{"formula": "HfZrNbN3", "sg": "P3m1", "xc": "PBE", "a-axis length [angstrom]": 3.204, "cell parameter along the c axis [angstrom]": 7.799, "density [g/cm³]": 9.690, "average nearest-neighbor distance [angstrom]": 2.242, "shortest interatomic distance d_min [angstrom]": 2.231}
{"formula": "BaAu2", "sg": "P6/mmm", "case": "(11-20) surface, 9.6 Å film", "xc": "LDA", "remark": "doubtful", "electronic DOS in a window of about ±0.2 eV centered on the Fermi energy [states/eV per atom]": 0.288}
{"formula": "SnSiO4", "sg": "Cmmm", "case": "In substituting for Sn, 1 in 4", "xc": "PBEsol+D3(BJ)", "calculated largest spacing between adjacent energy levels near the Fermi level [eV]": 2.028, "calculated electronic gap between occupied and empty levels [eV]": 0.000}
{"formula": "Ga₂AsCl", "sg": "Pmn2₁", "case": "(0 1 0) slab, thickness t = 8.4 Å", "xc": "PET-OMat-S (machine-learned potential)", "remark": "doubtful: the cell's symmetry or starting geometry may have kept it from a lower structure", "surface energy γ [J/m²]": 0.3}
{"formula": "Sn₂Au₂CuMn₃", "sg": "Amm2", "xc": "MACE-MPA-0 (machine-learned potential)", "heat of formation [eV/atom]": 0.1}
{"formula": "FeMnB₂", "sg": "Pmc2₁", "xc": "PBEsol", "total magnetic moment per atom [μ_B/atom]": 0.8, "expt.": "FeMnB2 (alloy, Pnma): saturation moment per atom = 0.6816 μB (magnetometry)"}
{"formula": "cubic barium dichloride", "sg": "Fm3̄m", "case": "Y atom occupying a Ba lattice site, substituted fraction x = 1/8", "xc": "PBEsol", "net spin magnetic moment per cell [μB]": 0.926, "largest on-site spin moment [μB]": 0.417}
{"formula": "Ga2Al5As5Sb2", "sg": "R3m", "case": "neutral Sb-on-Al antisite (site 3 of 5), 42-atom cell", "xc": "PBE+D3(BJ)", "calculated largest spacing between adjacent energy levels near the Fermi level [eV]": 0.210, "calculated electronic gap between occupied and empty levels [eV]": 0.210}
{"formula": "Sb₃GaSe₂Te₄", "sg": "Cm", "case": "sheet, 1-layer", "xc": "PBE+D3(BJ)", "remark": "doubtful: the gap is so narrow that the bands may be crossed or inverted", "calculated min. direct gap [eV]": 0.605}
{"formula": "HfTaNb2N4", "sg": "P3m1", "xc": "PBE", "cell volume per atom [Å^3/atom]": 11}
{"formula": "GaInPAs", "sg": "R3m", "case": "Cd atom occupying a Ga lattice site, substituted fraction x = 1/7", "xc": "PET-OMAD-S (machine-learned potential)", "substitution energy [eV]": 0.5}
{"formula": "Mo₂W₂TaN₅", "sg": "P6̄m2", "case": "neutral Ta-site vacancy, 40-atom supercell", "xc": "PBE", "average outward relaxation of the first-neighbor shell around the defect [angstrom]": 0.057, "maximum displacement of a host atom from its unrelaxed position [angstrom]": 0.119}
{"formula": "half-Heusler SnAuSc", "case": "(1 1 0) slab, thickness t = 20.7 Å", "xc": "r2SCAN", "WF [eV]": 4.1}
{"formula": "NbSi₅C₆", "sg": "P3m1", "xc": "r2SCAN", "a-axis length [angstrom]": 3.117, "cell parameter along the c axis [angstrom]": 15.66}
{"formula": "WK₂Br₅Cl", "sg": "I4mm", "xc": "PBE", "remark": "doubtful", "electronic DOS in a window of about ±0.4 eV centered on the Fermi energy [states/eV per atom]": 0.766}
{"formula": "Sn₂Ni₂ZrHf", "sg": "R3m", "case": "neutral Zr antisite on the Ni site (next to 1 Hf, 4 Sn and 3 Zr), 24-atom supercell", "xc": "LDA", "remark": "doubtful: the moment doesn't fit the electron count, so bands are partly filled on this k-mesh", "net spin magnetic moment per cell [μB]": 0.650, "largest on-site spin moment [μB]": 0.132}
{"formula": "GeSiAs₂O", "sg": "Cc", "case": "(0 1 0) slab, thickness t = 6.3 Å", "xc": "PBEsol", "calculated band gap Eg [eV]": 0.9}
{"formula": "SnCdGe₂Te₂", "sg": "R3m", "case": "neutral Sn antisite on the Te site (next to 3 Cd), 24-atom supercell", "xc": "rev-vdW-DF2", "electronic DOS in a window of about ±0.4 eV centered on the Fermi energy [states/eV per atom]": 0.271}
{"formula": "dhcp Al", "sg": "P63/mmc", "case": "(0001) surface, 4.7 Å film", "xc": "WC", "remark": "doubtful", "electronic DOS in a window of about ±0.2 eV centered on the Fermi energy [states/eV per atom]": 0.602}
{"formula": "WHf₄C₅", "sg": "R3̄m", "case": "neutral C-site vacancy (site 2 of 3), 30-atom simulation cell, with respect to the elemental phases", "xc": "PBEsol", "formation enthalpy [eV]": 1.4}
{"formula": "Sb₄Se₃Te₃", "sg": "C2/m", "xc": "PBE", "cell volume per atom [Å^3/atom]": 32}
{"formula": "CrTi₃N₄", "sg": "Pm3̄m", "xc": "r2SCAN", "electronic DOS in a window of about ±0.4 eV centered on the Fermi energy [states/eV per atom]": 0.387, "near-EF spin polarization [%]": -1.10, "largest on-site spin moment [μB]": 2.655}
{"formula": "In₅NAs₄", "sg": "R3m", "xc": "PET-MAD-S 1.6 (machine-learned potential)", "bulk modulus [GPa]": 62}
{"formula": "Zr₂N₂ClBr", "sg": "R3m", "case": "sheet, 2L", "xc": "HSE06", "remark": "doubtful", "CBM depth below vacuum [eV]": 4.2}
{"formula": "Bi₂Te₂Se", "sg": "R3̄m", "case": "sheet, 2L", "xc": "PBE+D4", "CBM depth below vacuum [eV]": 4.6}
{"formula": "AlGaN₂", "sg": "P3m1", "case": "(112̄0) slab, thickness t = 9.4 Å", "xc": "PBEsol", "IP [eV]": 5.9}
{"formula": "TlCsClI", "sg": "P4mm", "case": "(1 1 0) slab, thickness t = 7.0 Å", "xc": "PBEsol", "IP [eV]": 5.0}
{"formula": "MgCdZnO3", "sg": "P3m1", "xc": "PBEsol", "remark": "without LO-TO splitting", "ω_max(Γ) [1/cm]": 525}
{"formula": "SnSe₂ (stannic selenide)", "case": "sheet, in-plane strain εxx = εyy = +0.5%", "xc": "PBE+D3(BJ)", "calculated largest spacing between adjacent energy levels near the Fermi level [eV]": 0.888, "calculated electronic gap between occupied and empty levels [eV]": 0.888}
{"formula": "CdMgSi₂As₄", "sg": "I4̄", "xc": "SevenNet-0 (machine-learned potential)", "shear sound speed (polycrystalline) [km s⁻¹]": 2.178, "Debye temperature derived from elastic moduli [K]": 250.8}
{"formula": "Si3Ge3N8", "sg": "Pm", "xc": "PBE", "a-axis length [angstrom]": 7.866, "cell parameter along the b axis [angstrom]": 3.014, "cell parameter along the c axis [angstrom]": 7.896}
{"formula": "Na2ClF", "sg": "P4/mmm", "case": "(110) surface, 5.3 Å film", "xc": "SevenNet-0 (machine-learned potential)", "surface energy γ [J/m²]": 0.1}